Computed values

PET-MAD-S 1.6+D3(BJ) (machine-learned potential) run on monoclinic Al1 Ga3 O6 in #8, +1% uniaxial strain along [010] finished: cell volume per atom = 10.1 Å³/atom
PET-OMat-S (machine-learned potential) run on monoclinic B2 N1 P1 in #8 finished: cell volume per atom = 9.0 Å³/atom
GFN1-xTB (tight binding) run on famatinite-type Ga3AlAs4, +2% uniaxial strain along [100] finished: cell volume per atom = 23.6 Å³/atom
r2SCAN run on NbO2 in I41/a, -1.6% uniaxial strain along [001] finished: cell volume per atom = 11.7 Å³/atom
PBE+U run on LiSbVO4 in P4322 finished: cell volume per atom = 13.1 Å³/atom
r²SCAN+D3(BJ) run on antifluorite Li2Te in #225, at 1.5 GPa finished: cell volume per atom = 21.4 Å³/atom; vs experiment: Li2Te (Fm-3m) at ambient pressure: volume 22.93 Å³/atom (diffraction)
PBE+D3(BJ) run on TiMoS4 in P-6m2 finished: cell volume per atom = 17.7 Å³/atom
PBE run on fcc Ni (remark: doubtful) finished: cell volume per atom = 10.8 Å³/atom; vs experiment: volume 10.94 Å³/atom (293 K, diffraction)
PBE+rVV10L run on trigonal Re1 S1 Se1 in #164 finished: cell volume per atom = 18.8 Å³/atom
PBE run on orthorhombic Mn1 V3 in #65 finished: cell volume per atom = 12.6 Å³/atom
SevenNet-0+D3(BJ) (machine-learned potential) run on trigonal S1 Se3 W2 in #164, P-3m1 order with 20% unlike pairs finished: cell volume per atom = 19.4 Å³/atom
PBEsol run on θ-Ni2Si in #194 finished: cell volume per atom = 10.6 Å³/atom; vs experiment: volume 10.51 Å³/atom (diffraction)
PBE run on C14 Laves phase NbFe2 finished: cell volume per atom = 13.0 Å³/atom
PBEsol run on rhombohedral Al2 P4 Sc1 Y1 in #166 finished: cell volume per atom = 17.9 Å³/atom
WC run on orthorhombic O4 Ta1 Ti1 in #65 finished: cell volume per atom = 11.1 Å³/atom
PET-OMAD-S (machine-learned potential) run on rhombohedral C2 Sc1 Ta1 in #166, +0.8% biaxial strain in the (0001) plane finished: cell volume per atom = 11.6 Å³/atom
GFN1-xTB (tight binding) run on bcc Ti finished: cell volume per atom = 17.8 Å³/atom; vs experiment: volume 17.68 Å³/atom (298 K, diffraction)
PBE+D3(BJ) run on orthorhombic Al1 As4 B3 in #44 finished: cell volume per atom = 19.3 Å³/atom
PET-OMat-S (machine-learned potential) run on cubic Al2 La1 O6 Sc1 in #225 finished: cell volume per atom = 10.4 Å³/atom
PBEsol run on rhombohedral Al1 Au1 in #166 finished: cell volume per atom = 16.7 Å³/atom
PBE run on MnAl in Pm-3m finished: cell volume per atom = 12.8 Å³/atom
PBEsol+U run on SnO in Fm-3m finished: cell volume per atom = 16.2 Å³/atom; vs experiment: SnO (P4/nmm): volume 18.13 Å³/atom (296 K, diffraction)
revPBE+D3(BJ) run on tetragonal Cu2 S4 Sn1 Zn1 in #121, +1.6% uniaxial strain along [001] finished: cell volume per atom = 19.4 Å³/atom; vs experiment: unstrained Cu2 S4 Sn1 Zn1 (I-4): volume 20.02 Å³/atom (293 K, diffraction)
MACE-MPA-0 (machine-learned potential) run on monoclinic Cu1 O1 S1 Sr1 in #6, -3% uniaxial strain along [100] finished: cell volume per atom = 17.9 Å³/atom
PBE run on monoclinic Al1 Ga1 In1 O6 Sc1 in #8 finished: cell volume per atom = 12.3 Å³/atom
r2SCAN run on trigonal Cd3 S1 Se1 Te1 in #156, +3% biaxial strain in the (0001) plane finished: cell volume per atom = 30.7 Å³/atom
PET-OMat-S (machine-learned potential) run on cadmoselite (CdSe), -2% uniaxial strain along [0001] finished: cell volume per atom = 29.7 Å³/atom; vs experiment: unstrained CdSe (P63mc): volume 28.05 Å³/atom (diffraction)
PBE+D3 run on monoclinic As2 Ga2 In2 P1 Sb1 in #5, at 6 GPa finished: cell volume per atom = 24.6 Å³/atom
PET-OMat-S (machine-learned potential) run on cubic Na1 S1 in #225, at 6 GPa finished: cell volume per atom = 20.0 Å³/atom; vs experiment: Na1 S1 (R-3m) at ambient pressure: volume 26.23 Å³/atom (diffraction)
PBEsol run on zircon-type LuPO4 in #141 finished: cell volume per atom = 11.5 Å³/atom; vs experiment: volume 11.45 Å³/atom (diffraction)
PET-OMat-S (machine-learned potential) run on monoclinic Mg1 O8 Zn7 in #6, -0.8% uniaxial strain along [010] finished: cell volume per atom = 12.4 Å³/atom
PBE run on orthorhombic Co5 Fe7 Ni2 in #65 finished: cell volume per atom = 11.5 Å³/atom